Computed values

1. ScFBrI (No. 160): vdW-DF2 volume 25.4 Å³/atom
2. Al4NP2Sb (No. 115), (110) biaxial strain, ε = -1.6%: r2SCAN+SOC volume 18.7 Å³/atom
3. Hg2Ga2S3Se (Cm): r2SCAN+rVV10 volume 23.9 Å³/atom
4. CaYSe2 (calcium yttrium selenide) (No. 166): r²SCAN volume 24.7 Å³/atom
5. Cs2ZnGeTe4 (I-42m): r²SCAN volume 37.9 Å³/atom
6. VTe2 (P-3m1): BEEF-vdW volume 27.4 Å³/atom; vs experiment: VTe2 (C2/m): volume 24.47 Å³/atom (diffraction)
7. Ga (elemental gallium) (No. 166): PET-OMat-S (machine-learned potential) volume 22.9 Å³/atom; vs experiment: Ga (Cmcm): volume 18.68 Å³/atom (257 K, diffraction)
8. LaEu3Fe4C4 (lanthanum europium iron carbide) (No. 107): HISS volume 17.2 Å³/atom
9. alpha-silver gallate, -3% uniaxial strain parallel to [0001]: LDA volume 11.6 Å³/atom; vs experiment: unstrained AgGaO2 (Pna21): volume 13.59 Å³/atom (293 K, diffraction)
10. Ba6InGaO10 (barium indium gallium oxide) (No. 121), (001) biaxial strain, ε = +1.5%: HSE06 volume 18.0 Å³/atom
11. MgZn3S3Se (No. 160): AM05 volume 21.0 Å³/atom
12. Nb6Pt3CuNi2 intermetallic (No. 12): LDA volume 14.7 Å³/atom
13. stannite Cu2HgSnSe4, +1% uniaxial strain parallel to [110]: SevenNet-l3i5+D3(BJ) (machine-learned potential) volume 24.6 Å³/atom; vs experiment: unstrained Cu2HgSnSe4 (I-42m): volume 24.25 Å³/atom (diffraction)
14. CsCl-type iron monosilicide, (111) biaxial strain, ε = -2%: HSE06 volume 9.8 Å³/atom
15. Ir2Ni4In2BC (No. 139): HISS volume 12.2 Å³/atom
16. Ca2AlTaO6 (Fm-3m): PBEsol volume 11.3 Å³/atom
17. HfZrCSe (No. 160): HSEsol+SOC volume 15.6 Å³/atom
18. ordered In0.25Al0.75P (No. 6): GFN1-xTB (tight binding) volume 22.7 Å³/atom
19. Ag3AlIn2Te6 (silver aluminum indium telluride) (No. 5): PBEsol volume 31.9 Å³/atom
20. MgPt6Si (magnesium platinum silicide) (No. 123): HSE06 volume 14.7 Å³/atom
21. ScGaAlN3 (scandium gallium aluminum nitride) (No. 107), at 5 GPa: PET-OMat-S (machine-learned potential) volume 9.8 Å³/atom
22. PdAu2Ga intermetallic (No. 69): HISS volume 16.2 Å³/atom
23. ordered GaP0.875As0.125 (No. 156): r2SCAN+D4 volume 20.3 Å³/atom
24. V5Al (Cmmm): r2SCAN+D3(BJ)-ATM volume 13.4 Å³/atom